First-principles data

compound; symmetry; system; method; remark; calculated energy gap [eV]; observed
Nb7Sr9O24; R-3; -; DFT (r2SCAN); -; 0.0; -
NiCo2SnO6; Pc; -; r2SCAN+U+rVV10; -; 1.5; -
BeMgAg2Li2Si2S8; P1; -; r2SCANh; -; 4.1; -
SiNBr; Pbca; -; G0W0 with spin-orbit coupling; -; 6.9; -
ThGe; Fm-3m; -; r2SCAN+rVV10; -; 0.0; -
V2Nb3Ge; P2_1/m; -; DFT (r2SCAN); -; 0.0; -
TiO(NO3)2 (titanyl nitrate); C2/c; -; r2SCAN+rVV10; -; 3.0; -
CoCdS2; R3m; -; hybrid DFT (HSE06); -; 2.7; -
Mn2KH5; Cmmm; -; hybrid DFT (HSE06); -; 0.3; -
ZrScN; P3m1; spin polarization neglected; DFT (r2SCAN); -; 0.0; -
TaTiTbN4; Pnma; -; DFT (r2SCAN); 4f levels left out; 0.6; -
ordered MgSn0.5Ge0.5P2; I-4; -; hybrid DFT (HSE06); -; 2.3; -
TiAl2S4; Pnma; -; HSE06+D3; -; 1.6; -
Ta4Cu2O11; C2/c; -; hybrid DFT (HSE06); -; 2.5; -
MnCo3Y4O14; R-3m; -; r2SCANh; -; 2.0; -
ordered AgTe0.5S1.5; Cc; -; DD-r2SCANH with spin-orbit coupling; -; 1.9; -
Al7Co2Fe5; P4/mmm; -; DFT (r2SCAN); -; 0.0; -
NbSnF6; R-3; -; r2SCAN+rVV10; without spin-orbit coupling; 0.0; -
B-niobium(V) oxide; C2/c; spin polarization neglected; r2SCAN+U+rVV10; -; 3.1; Nb2O5 (phase not stated): band gap = 3.49 eV
defect stannite zinc gallium selenide; -; -; hybrid DFT (HSE06); -; 2.1; band gap = 2.32 eV (defective stannite, single crystal, 298 K, optical absorption)
wurtzite aluminum nitride; -; -; evGW0; -; 6.6; band gap = 6.2 eV (wurtzite, 298 K)
CuCdAlTe3; Cm; -; HSE06+D3; -; 1.6; -
HgCs2S2; Pbam; -; hybrid DFT (HSE06); -; 3.3; -
CoC (cobalt monocarbide); R-3m; -; r2SCAN+rVV10; -; 0.0; -
IrNi11; P-3m1; -; DFT (r2SCAN); -; 0.0; -
SnK3Te3; C2/m; -; DD-r2SCANH with spin-orbit coupling; -; 2.4; -
MnCoNaRbSe3; P2_12_12_1; -; hybrid DFT (HSE06); -; 2.7; -
CdBaSbCl; P4/nmm; -; hybrid DFT (HSE06); -; 0.4; -
Co2TiSi; P63/mmc; -; DFT (r2SCAN); -; 0.0; -
Th2CeP2N2; R-3m; -; DFT (r2SCAN); -; 0.8; -
Mn3CuLiTe4; Pna2_1; -; DFT (r2SCAN); -; 0.8; -
CuAu-type copper indium sulfide; -; -; hybrid DFT (HSE06); -; 1.1; CuInS2 (chalcopyrite, I-42d): band gap = 1.53 eV (single crystal, 300 K, spectroscopic ellipsometry)